DFT results

formula	space group	system	theory	remark	result	experiment
NbTi3C4	R-3m	P substituting for C (next to 3 Nb and 3 Ti), 25% P	WC	-	near-Fermi-level density of states (DOS, window half-width ≈ 0.4 eV) 0.343 states/eV per atom	-
Nb2AlC MAX phase	P63/mmc	(10-10) surface, 13.5 Å film	MACE-MPA-0 (machine-learned potential)	-	surface energy σ 2.57 J/m²	-
rhombohedral In5P4As(11-20)	R3m	thickness t = 6.4 Å	AM05	-	valence band maximum below the vacuum level 5.02 eV	-
tetragonal lithium beryllium arsenide LiBeAs(001)	P4/nmm	thickness t = 18.2 Å	DFT-PBEsol	doubtful: it includes the strain energy of another functional's geometry	surface energy σ 0.36 J/m²	-
tetragonal GeSi5N8	I-4	-	HSE06@PBE	-	theoretical largest eigenvalue gap in the neighborhood of the Fermi level 5.258 eV; theoretical HOMO-LUMO gap 5.258 eV	-
tetragonal gallium aluminum arsenide Ga3AlAs4	P-4m2	neutral Ga vacancy (site 1 of 2), biaxially strained by +1% in the (001) plane, supercell of 32 atoms, pure-element chemical potentials	DFT-PBEsol	-	defect formation enthalpy ΔHf 3.35 eV	-
MgTe	Fm-3m	(110) surface, 8.4 Å film	PBE0@PBE	-	theoretical direct band gap 2.270 eV	bulk MgTe (F-43m): band gap 3.6 eV
zirconium oxide ZrO2	-	(101)-oriented film, ≈15 Å thick, O → S substitution at the outermost O sites	DFT-PBEsol	-	electron affinity χ 4.96 eV	-
trigonal Ag2Cr3Se4S2Te	P3	-	DFT-r2SCAN	doubtful: it includes the strain energy of another functional's geometry	ΔE_mix vs. P-62m Ag2Cr3S6Te and P-62m Ag2Cr3Se6Te -4.879 meV atom⁻¹	-
rhombohedral intermetallic Ru4Cu3Ag	R-3m	-	DFT-PBE	doubtful: it includes the strain energy of another functional's geometry	ΔE_mix vs. R-3m RuCu and R-3m RuAg 25.98 meV atom⁻¹	-
rhombohedral magnesium zinc oxide Mg3Zn2O5	R-3m	-	SevenNet-l3i5 (machine-learned potential)	-	ΔHf -2.14 eV per atom	-
wurtzite AlAs	P63mc	neutral As vacancy, 72-atom cell, Al-rich	DFT-PBE	doubtful: it includes the strain energy of another functional's geometry	defect formation enthalpy ΔHf 2.71 eV	-